First-principles data

When ScNiO3 (space group Pnma) (spins alternating (110) planes) is calculated with HSE06 hybrid DFT, the magnetization M is 0.00 μB per atom.
We ran WC on the Pt-Ni compound Pt3Ni (space group P4/mmm) (+0.8% axial strain in the [001] direction) and found that its magnetization M is 0.34 μB per atom.
Experiment gives Mn2CoAl (F-43m) a net moment of 0.482 μB/atom (on a polycrystal). We ran N12 on the Mn-Co-Al compound Mn2CoAl (space group F-43m) (+0.75% equibiaxial strain in (110)) (remark: doubtful) and found that its magnetization M is 0.50 μB per atom.
When the Co-Ga-Al-In compound Co3GaAl2In (space group C2/m) ((001)-plane biaxial strain: -4.5%, cell clamped out of plane) is calculated with DFT (PBEsol), the magnetization M is 0.10 μB per atom.